r²SCAN gives CuAu-type NbIr ((100) in-plane biaxial strain of -1.6%) a volume per atom of 16 A^3/atom. When unstrained NbIr (P4/mmm) is measured, the volume is 15.66 Å³/atom (diffraction).

r²SCAN predicts that Cs2GeCl3Br (I4mm) has a hole conductivity effective mass (directional harmonic mean) of 0.236 m_0.

HSE06 predicts that AgCu2In4 (R-3m) has an electronic DOS in a window of about ±0.2 eV centered on the Fermi energy of 0.328 states/eV per atom.

r²SCAN gives In2PAs (R-3m) an electron band mass of 0.05 m_0.

PET-OMat-S (machine-learned potential) predicts that Co3Ni4 (I4/mmm) has a C44 of 136.2 GPa, a νH of 0.278, a longitudinal sound speed in the polycrystalline material of 5.913 km/s, a transverse acoustic velocity vT in polycrystalline form of 3.281 km/s and a Debye temperature (elastic) of 492.4 K.

PBEsol+U predicts that NiCo2TiO6 (R3) has a maximum local spin moment of 2.184 μ_B.

HSE06 predicts that K4ThS4 (C2/m) has a volume per atom of 33 A^3/atom.

r²SCAN predicts that MnBAsO (Pmc21) (pressurized to 6 GPa) has a maximum local spin moment of 3.623 μ_B.

HSE03 predicts that Cd2Zn2S3Se (P3m1) has a computed band gap of 2.1 eV.

r²SCAN predicts that Cu2InGa4 (C2/m) ((100) in-plane biaxial strain of +3%) (remark: doubtful) has an E(ε) − E(0) of 10.57 meV atom⁻¹.

PBEsol predicts that MnNi3Co (I4mm) has a formation energy per atom of 0.1 eV/atom.

PBEsol predicts that ScCo2Ga (Cmcm) has a softest optical mode frequency at q = 0 (negative if unstable) of 41.60 cm-1.

HSE12s gives CrZn12 (Im-3) (same cell size and shape as CrAl12) a net magnetization of 0.3 μB per atom.

PET-MAD-S 1.6 (machine-learned potential) gives Li2SiS3 (Cmc21) a formation energy per atom of -1.2 eV/atom.

PBEsol gives thortveitite-type Mg2As2O7 a hole conductivity effective mass (directional harmonic mean) of 1.323 m_0 and a median energy of optical transitions of 9.762 eV.

PBEsol gives InGa4N2As3 (R3m) a volume per atom of 19 A^3/atom.

optB86b-vdW predicts that V4SiSe8 (F-43m) has a net magnetization of 0.5 μB per atom.

HSEsol predicts that ZnSnSeTe (P3m1) (same cell size and shape as CdSnSeTe) has a computed band gap of 0.2 eV.

HSE03 gives La3ScPt4 (P4/mmm) a computed band gap of 0.0 eV.

r²SCAN gives palmierite-type K2PbMo2O8 a volume per atom of 17 A^3/atom.

r²SCAN gives Cd4SSeTe2 (Cmmm) a formation energy per atom of -0.5 eV/atom.

mBEEF gives CoRhAl4 (Cmmm) (remark: doubtful: it includes the strain energy of another functional's geometry) a formation energy per atom of -0.7 eV/atom.

PET-OMat-S (machine-learned potential) gives FeMnNi3 (Cmcm) a volume per atom of 12 A^3/atom.

PBEsol gives Mn7NiN2 (P4/mmm) (remark: doubtful) an electronic DOS in a window of about ±0.2 eV centered on the Fermi energy of 0.952 states/eV per atom, a spin polarization ratio near the Fermi energy of -31.62 % and a maximum local spin moment of 2.776 μ_B.

r²SCAN gives Mg2Rh2Ga3 (C2/m) a formation energy per atom of -0.6 eV/atom.

r²SCAN gives BaPtSi3 (I4mm) (-4.5% biaxial strain in the (001) plane, other dimensions held) (remark: without LO-TO splitting) a top zone-centre optical mode of 383 cm-1.

BEEF-vdW gives Zr3O (P6322) ((11-20) in-plane biaxial strain of -1.5%) an electronic DOS in a window of about ±0.2 eV centered on the Fermi energy of 0.662 states/eV per atom, an E(ε) − E(0) of 5.590 meV atom⁻¹ and a direction-averaged in-plane stress σip (positive for tension) of -3.424 GPa.

HSE06 predicts that VWO4 (Pmn21) has an electronic DOS in a window of about ±0.4 eV centered on the Fermi energy of 0.091 states/eV per atom, a spin polarization ratio near the Fermi energy of 5.69 % and a maximum local spin moment of 1.615 μ_B.

MACE-MPA-0 (machine-learned potential) predicts that Sc3CoIn2 (P4/mmm) has a polycrystalline shear modulus in the Voigt-Reuss-Hill approximation of 37.61 GPa, an E_VRH of 96.70 GPa, a C11 of 128.1 GPa, a C12 of 32.99 GPa, a C13 of 65.00 GPa and a C33 of 94.69 GPa.

WC predicts that Bi5CN4 (I4/m) has an electronic DOS in a window of about ±0.2 eV centered on the Fermi energy of 0.171 states/eV per atom.

r²SCAN predicts that FeCo4Mn (P6/mmm) has a computed band gap of 0.0 eV.

r²SCAN gives Ba2Pd2SeS3 (C2) (remark: doubtful) a hole conductivity effective mass (directional harmonic mean) of 1.221 m_0.